[PBE] C2N5Ti7 (No. 12), C2/m chemical order, 52% hetero-pairs: density of states within about 0.4 eV of the Fermi level = 0.356 states/eV per atom
[PBE+U] Gd6Rh12PdHg4 intermetallic (No. 229): formation energy = -0.4 eV per atom
[r2SCAN] rock salt AgF (No. 225) (remark: doubtful): density of states within about 0.2 eV of the Fermi level = 0.094 states/eV per atom
[HSEsol] Sn3V2O8, sheet, +2.4% biaxial strain in its plane: computed smallest direct gap = 3.151 eV
[PBE] β-O3Te: computed band gap = 1.2 eV; vs experiment: optical gap 3.1 eV (at an unstated temperature, by diffuse reflectance)
[revTPSS] BiSbSe4Sn (No. 160): density of states within about 0.2 eV of the Fermi level = 0.389 states/eV per atom
[r2SCAN] ruthenium tungsten oxide (RuWO5) (No. 38) (remark: doubtful: it includes the strain energy of another functional's geometry): formation energy = -1.7 eV per atom
[MACE-MPA-0 (machine-learned potential)] fcc Ni, relaxed from fcc: bulk modulus = 216 GPa; vs experiment: bulk modulus 183 GPa (polycrystal, 293 K)
[MACE-MPA-0 (machine-learned potential)] lutetium silver vanadium oxide (LuAgV4O12) (No. 2), biaxially strained by +0.5% in the (001) plane: volume = 16 Å³ per atom
[MACE-MPA-0 (machine-learned potential)] magnesium titanium tin oxide (Mg2TiSnO6) (No. 146) (remark: without LO-TO splitting): highest zone-center phonon = 661 cm⁻¹
[PBE] Ti4SiPd (P-6m2): density = 5.673 g/cm³, mean distance to the nearest neighbour = 2.554 Å, lattice constant a = 4.479 Å, lattice constant c = 5.493 Å, mean distance from the Ti site to its first shell of neighbours = 2.859 Å
[r2SCAN] Mo (No. 229): bulk modulus = 274 GPa; vs experiment: bulk modulus 273 GPa (bcc, powder, 300 K, synchrotron XRD in diamond anvil cell)